DFT results

compound & space group & case & measured & method & remark & result \\
\hline
(010)-oriented orthorhombic nickel germanide surface & - & 6.9 Å film & - & GGA-PBEsol & - & mean nearest-neighbour distance 2.315 angstrom; slab thickness between the outermost nuclei 5.155 angstrom; smallest interatomic separation 2.302 angstrom \\
(001)-oriented MnP-type palladium monosilicide surface & - & 9.1 Å film & - & GGA-PBE & - & DOS near E$_F$ (about ±0.2 eV) 0.456 states/eV per atom \\
W3MoSi8 & Cmmm & neutral W vacancy (site 2 of 2), 36-atom cell & - & GGA-PBE & - & DOS near E$_F$ (about ±0.4 eV) 0.135 states/eV per atom \\
ordered Mg$_{0.375}$Zn$_{0.625}$Te & Cm & - & - & r²SCAN+D3(BJ)-ATM & - & heat of formation -0.71 eV per atom \\
ordered Sc$_{0.75}$Al$_{0.25}$N & R$\bar{3}$m & - & - & BLYP & - & calculated widest DOS gap near the Fermi level E$_F$ 0.350 eV; calculated ε(lowest unoccupied) − ε(highest occupied) 0.350 eV \\
1T-tantalum diselenide & - & - & TaSe2 (P63/mmc): volume = 21.67 Å³/atom (diffraction) & PBE+D3(BJ) & - & volume per atom 21.0 A^3/atom \\
rutile hafnium oxide & P4$_2$/mnm & - & HfO2 (phase not stated): formation enthalpy = -1113.7 kJ/mol & GGA-PBE & doubtful: it includes the strain energy of another functional's geometry & heat of formation -3.50 eV per atom \\
ordered W$_{0.5}$Mo$_{0.5}$Se$_2$ & Pmmn & two-dimensional crystal, 3 layers & - & PBE+D3(BJ) & - & mean nearest-neighbour distance 2.530 angstrom; separation of the outermost nuclei along the surface normal 16.14 angstrom; mean interlayer distance 6.393 angstrom \\
(11$\bar{2}$0)-oriented MoTiN$_2$ surface & P$\bar{6}$m2 & 7.2 Å film & - & r²SCAN+rVV10 & - & DOS near E$_F$ (about ±0.2 eV) 0.652 states/eV per atom \\
(100)-oriented rutile titanium dioxide surface & - & 4.6 Å film & TiO2 (P42/mnm): ionisation energy = 7.57 eV (single crystal, (001) face, UPS work function plus XPS valence-band edge) & GGA-PBEsol & - & IP 8.01 eV \\
(010)-oriented PtIrGeSi surface & P2$_1$/m & 7.3 Å film & - & GGA-PBE & - & surface energy σ 1.60 J/m2 \\
NbN (niobium nitride) & - & film, in (10$\bar{1}$0) orientation,, about 10 Å thick & - & GGA-PBEsol & - & lattice parameter a 2.958 angstrom; lattice parameter b 5.504 angstrom; mean nearest-neighbour distance 2.150 angstrom; separation of the outermost nuclei along the surface normal 9.010 angstrom \\